Task: estimate the GGA-PBEsol result for MoAu2 [Cmcm].
Answer: volume 16 Å³ per atom

Task: estimate the HSE result for SrCuAs [P-6m2].
Answer: volume 23 Å³ per atom

Q: What does r²SCAN give for Nb2Rh2AsP [P21/m]?
A: The volume is 15 Å³ per atom.

Q: What does HSE give for BaSF [C2/m]?
A: The volume is 23 Å³ per atom.
In experiments on it, the volume is 22.68 Å³/atom (293 K, diffraction).

Q: What does PET-OMat-S (machine-learned potential) give for InAl3As4 [Pmm2]?
A: The volume is 25 Å³ per atom.

Task: estimate the PET-MAD-S 1.6 (machine-learned potential) result for Na2ZnPH [P21/m].
Answer: volume 17 Å³ per atom

Q: What does r²SCAN give for Y4AsP2Sb [Cmmm]?
A: The volume is 25 Å³ per atom.

Task: estimate the r²SCAN result for Ca2Pd2Ga [C2/c].
Answer: volume 21 Å³ per atom

Task: estimate the GGA-PBEsol result for HfVO4 [P21/c].
Answer: volume 10 Å³ per atom

Q: What does GGA-PBEsol give for LaCu4Al [Cmmm]?
A: The volume is 16 Å³ per atom.

Task: estimate the PET-OMAD-S+D3(BJ) (machine-learned potential) result for WSSe [Pm].
Answer: volume 18 Å³ per atom

Q: What does PET-OMAD-S (machine-learned potential) give for Pd5AuIn6 [P2/m] (remark: doubtful)?
A: The volume is 17 Å³ per atom.

Task: estimate the r²SCAN result for Ga6PSb3As2 [C2].
Answer: volume 25 Å³ per atom

Task: estimate the r²SCAN result for TiRhSi [Pnma].
Answer: volume 14 Å³ per atom

Task: estimate the LDA result for Rb2NaLiTe2 [P-4m2].
Answer: volume 32 Å³ per atom

Task: estimate the r²SCAN result for LaCrCl6 [Fm-3m].
Answer: volume 34 Å³ per atom

Q: What does r²SCAN give for Mn2VSi [F-43m] (remark: doubtful)?
A: The volume is 12 Å³ per atom.

Task: estimate the SevenNet-l3i5 (machine-learned potential) result for HfZr3Nb [P-1].
Answer: volume 22 Å³ per atom

Q: What does vdW-DF3-opt2 give for MoPd3 [I4/mmm]?
A: The volume is 15 Å³ per atom.

Task: estimate the r²SCAN result for Ga2TeSe4 [I4/m].
Answer: volume 27 Å³ per atom

Task: estimate the r²SCAN result for CdZnSe2 [Pmn2_1].
Answer: volume 26 Å³ per atom

Task: estimate the HSE result for Rb3LaCl6 [C2/m].
Answer: volume 38 Å³ per atom

Q: What does MACE-MPA-0 (machine-learned potential) give for CaCuO2 [P4/mmm]?
A: The volume is 12 Å³ per atom.

Task: estimate the GGA-PBEsol result for TaTiCo6 [Pmm2].
Answer: volume 12 Å³ per atom